Calculated properties

Compound & Symmetry & System & Theory & Result & expt. \\
\hline
CuInGe2P4 & I-4 & - & r2SCAN meta-GGA & total magnetic moment per atom 0.00 Bohr magnetons per atom & - \\
K5V3F20 & P-1 & - & r²SCAN+rVV10 & E_f -3.08 eV/atom & - \\
Rb2AtI6Br & P1 & - & r²SCAN, of the electrons alone, at long wavelengths & double refraction 0.758; n 2.122 & - \\
GaCl3 (gallium trichloride) & C2/m & - & rev-vdW-DF2 & density ρ 2.51 g/cm³; decomposition energy (negative if stable) 6 meV atom⁻¹ & GaCl3 (phase not stated): density = 2.47 g/cm³ (298 K) \\
Hf2SnGeTe6 & Cm & gap: G0W0, wavelength: 1064, thickness: 500 & an independent-particle absorption spectrum (r²SCAN+rVV10, shifted to G0W0's gap) & calculated absorption onset relative to the band gap 0.22 eV; absorption coefficient at 1064 nm 2.22 per μm; refractive index n (λ = 1064 nm) 3.90; 1064 nm birefringence 0.824 & - \\
ZrV2O7 (zirconium vanadate) & P21/c & - & r2SCAN meta-GGA & V/N 18.4 A^3/atom & - \\
Mg2InTe2I3 & P3m1 & - & HSE06 hybrid DFT & calculated direct band gap 1.94 eV & - \\
BaRhHgH & P-6m2 & - & a learned potential, which relaxed it where DFT didn't & MLIP-relaxed volume 19.32 A^3/atom; formation energy from geometry optimization with a machine learning interatomic potential alone -0.399 eV/atom; energy above hull (E_hull) from relaxation with only a machine learning interatomic potential 81 meV atom⁻¹ & - \\
Li4HgP2 & R3m & - & r2SCAN meta-GGA & bulk modulus B 50 GPa & - \\
SnMoO4 & P213 & - & r²SCAN with independent particles and HSE06's gap, at long wavelengths & long-wavelength birefringence in the independent-particle approximation 0.000; static refractive index in the independent-particle approximation 2.16 & - \\
SrSnGeSe4 & Cc & - & r²SCAN+rVV10 & V/N 27.6 A^3/atom & - \\
RbAu(IO3)4 & C2 & - & r2SCAN meta-GGA & V/N 16.7 A^3/atom & volume = 16.34 Å³/atom (293 K, diffraction) \\
hexagonal lithium peroxide & P63/mmc & - & full matrix elements in PBEsol, on HSE06's bands & electron mobility calculated with full electron–phonon matrix elements 26 cm² V⁻¹ s⁻¹ & - \\
BaPbW2O8 & P2 & - & r2SCAN meta-GGA & density ρ 7.31 g/cm³; decomposition energy (negative if stable) 60 meV atom⁻¹; atomization energy per atom 6.05 eV/atom & - \\
Ga3Si5P2 & R-3m & - & PBEsol, Reuss's bound at 300 K & Reuss-averaged bulk modulus at room temperature (PBEsol) 82.2 GPa & - \\
Zn2(TeO3)Cl2 & P21/m & - & r2SCAN meta-GGA & high-frequency dielectric constant 3.83 & - \\